Simulation summary

DFT (PBE) gives ordered Sc0.5Al0.5N in No. 156 a static ε_r of 11.9. r2SCAN meta-GGA gives ordered Mg0.5Zn0.5SiO3 in No. 146 (uniaxially strained by -2.4% along [11-20]) a strain energy of 6.153 meV per atom and a uniaxial normal stress (compression negative) of -9.223 GPa. DFT (PBE) predicts that Pb3HfTi2O9 in P-3m1 has an a of 5.697 angstrom, a c-axis length of 7.050 angstrom, a ρ of 8.714 g/cc and an average distance from each atom to its closest neighbor of 2.112 angstrom. r2SCAN meta-GGA gives beta-brass (CuZn) in Pm-3m a bulk modulus of 132 GPa. In the lab, CuZn (Pm-3m) shows a bulk modulus of 116.2 GPa (from measured elastic constants).